Simulation summary

Sr2IrCd (Cm), +2.25% isotropic strain within the (001) plane / DFT-PBEsol / computed band gap: 0.0 eV
TiPt2S2Se4 (P3m1), P = 4 GPa / HSE06+D3(BJ) / computed band gap: 0.0 eV
body-centered cubic sodium, -2.25% isotropic strain within the (111) plane / HISS / computed band gap: 0.0 eV [experimental value: unstrained Na (bcc, Im-3m): band gap 0 eV (a metal, no gap)]
AuGaSe2 (P4_2/m) / PBEsol+D3 / computed band gap: 1.6 eV
Zn6SeSTe4 (I222), -1.6% isotropic strain within the (010) plane / DFT-HSE06 / computed band gap: 1.2 eV
KTaF6 (Fm-3m) / r2SCAN+rVV10 / computed band gap: 7.3 eV
KAgF2 (R-3m) / vdW-DF2 / computed band gap: 2.5 eV
Hf2Al (P-62m) / DFT-HSE06 / computed band gap: 0.0 eV
MoO2I2 (C2/c), P = 4 GPa / HSEsol+SOC / computed band gap: 0.0 eV
Ti2CGe MAX phase (P63/mmc), +1.5% biaxial strain in the (10-10) plane, other dimensions held / DFT-HSE06 / computed band gap: 0.0 eV [experimental value: unstrained Ti2CGe (P63/mmc): band gap 0 eV (a metal, no gap)]
LiSbTe2 (R-3m) / DFT-HSE06 / computed band gap: 1.1 eV
In6NP2As3 (P3m1), +2% isotropic strain within the (0001) plane / DFT-r2SCAN / computed band gap: 0.0 eV